First-principles data

We ran HSE06+D3 on CH4P2S (space group No. 18) (pressure: 0.5 GPa) and found that its computed VBM–CBM gap is 2.1 eV.
When Al5CoRh4 (space group No. 123) is calculated with HSE06, the DOS within ~0.2 eV of E_F is 0.150 states/eV per atom, the DOS spin polarization near E_F is 34.27 %, the Hill-averaged shear modulus G_H is 119.5 GPa, the VRH Young's modulus is 298.6 GPa, the C11 is 362.9 GPa and the C12 is 114.1 GPa.
When Y5CoHg4 (space group P4/mmm) (at 1 GPa) is calculated with HSE06, the DOS within ~0.2 eV of E_F is 0.506 states/eV per atom, the DOS spin polarization near E_F is 0.51 % and the maximum atom-resolved spin moment is 1.808 Bohr magnetons.
When BaSnO2Br2 (space group P4mm) is calculated with r²SCAN+rVV10, the computed VBM–CBM gap is 0.0 eV.
We ran HSE06 on Ba2GaO3Br (space group P4/nmm) (at 3 GPa) and found that its electron band mass is 0.38 m_0.
We ran LDA on ReS2Se2Sn (space group No. 6) (pressure: 4 GPa) and found that its DOS within ~0.2 eV of E_F is 0.600 states/eV per atom.
We ran PBEsol on CoCu4In (space group No. 216) (under biaxial strain of +1.6% in the (001) plane) and found that its net magnetization is 0.2 μ_B/atom.
When VPd3 (space group Pm-3m) (+1% biaxial strain in the (001) plane) is calculated with r2SCAN, the theoretical density is 10.47 g/cc, the mean NN distance is 2.738 angstrom, the smallest first-neighbour distance of vanadium is 2.738 angstrom and the largest V–ligand distance in the first coordination shell is 2.769 angstrom.
When AlGa2Hf6N3 (space group No. 12) is calculated with PBEsol, the volume per atom is 15 Å³/atom.
When LiS8 (space group Cm) (at 4.5 GPa) is calculated with WC, the DOS within ~0.2 eV of E_F is 0.195 states/eV per atom.
We ran DSH on C4H8N2O3 (space group No. 4) and found that its computed VBM–CBM gap is 8.6 eV. In the lab, it shows an optical gap of 4.95 eV (powder, 300 K, optical absorption onset).
When Ag2AuNi3Pd3Sn6 (space group No. 146) ((10-10)-plane biaxial strain: +2%, cell clamped out of plane) is calculated with HSE06, the computed VBM–CBM gap is 0.0 eV.
When AgAlHfPd (space group No. 216) is calculated with r2SCAN, the DOS within ~0.2 eV of E_F is 0.368 states/eV per atom, the mean Fermi velocity ⟨v_F⟩ is 5.497 10⁵ m/s, the Hill-averaged shear modulus G_H is 29.24 GPa, the VRH Young's modulus is 82.39 GPa, the C11 is 164.4 GPa and the C12 is 143.9 GPa.
We ran PBEsol on Pu2Rh2In (space group P4/mbm) and found that its C13 is 101.1 GPa, its C33 is 143.3 GPa, its C44 is 32.32 GPa, its maximum atom-resolved spin moment is 4.562 Bohr magnetons, its ν_VRH is 0.383 and its longitudinal sound speed in the polycrystalline material is 3.436 km/s.
When BaO3Ta (space group No. 221) is calculated with WC, the bulk modulus B_0 is 197 GPa.
When AlB2-type B2Ta (under uniaxial strain of -1% in the [0001] direction) is calculated with HSE06, the DOS within ~0.2 eV of E_F is 0.274 states/eV per atom and the mean Fermi velocity ⟨v_F⟩ is 10.59 10⁵ m/s.
When Co2La2Mg (space group No. 65) (under uniaxial strain of -2.4% in the [001] direction) is calculated with PBEsol+DMFT, the long-time d-shell moment in the paramagnet (maximum over sites) is 0.395 Bohr magnetons, the maximum equal-time d-shell moment is 1.474 Bohr magnetons and the mass enhancement m*/m is 1.453.
When In2O6PbSn (space group No. 148) is calculated with r²SCAN+rVV10, the electron band mass is 0.30 m_0.
When PtPdRu6Si4 (space group Pm) is calculated with PBEsol, the DOS within ~0.4 eV of E_F is 0.739 states/eV per atom.
We ran PBEsol on CoCuO4 (space group No. 109) and found that its net magnetization is 0.3 μ_B/atom.
When Co6NiPt (space group No. 129) is calculated with SevenNet-0 (machine-learned potential), the Hill-averaged shear modulus G_H is 60.24 GPa, the VRH Young's modulus is 163.9 GPa, the C11 is 253.3 GPa, the C12 is 186.5 GPa, the C13 is 164.4 GPa and the C33 is 231.9 GPa.
We ran SevenNet-0 (machine-learned potential) on Ag2HgSSiTe3 (space group No. 8) (remark: without LO-TO splitting) and found that its highest optical phonon frequency at Γ is 510 cm-1.
When Co3Pt2 (space group P-3m1) (+1.5% biaxial strain in the (0001) plane) is calculated with PBEsol+SOC, the net magnetization is 1.1 μ_B/atom.
When Co8NbTaW2 (space group No. 156) (under uniaxial strain of -1.5% in the [1-100] direction) is calculated with r2SCAN, the volume per atom is 12 Å³/atom.
When Ca3Cd2Ge4 (space group No. 12) is calculated with SevenNet-0 (machine-learned potential), the bulk modulus B_0 is 43 GPa.
We ran PET-MAD-S 1.6 (machine-learned potential) on HfZrSi2 (space group P4/mmm) and found that its enthalpy of formation is -0.7 eV per atom.
We ran PBEsol on MgMnRu2 (space group No. 166) and found that its transverse elastic wave velocity in the polycrystal is 2.877 km/s and its elastic-constant Debye temperature T_D is 405.1 K.
We ran SevenNet-0 (machine-learned potential) on Cu3FeZr4 (space group No. 123) (remark: doubtful: it relaxed to a cell whose proportions differ from the given one's by over 8%) and found that its lowest zone-center optical phonon frequency (negative if imaginary) is 53.29 cm-1.
We ran BLYP on BaCaRh2O8 (space group C2) and found that its net magnetization is 0.1 μ_B/atom.
We ran HSE06 on TiSi3C4 (space group Amm2) and found that its computed direct band gap is 2.555 eV.
We ran r²SCAN+rVV10+SOC on PPd6Te2 (space group No. 107) and found that its volume per atom is 18 Å³/atom.
We ran r²SCAN+SOC on Ag6CdGe (space group P4/mmm) and found that its enthalpy of formation is 0.0 eV per atom.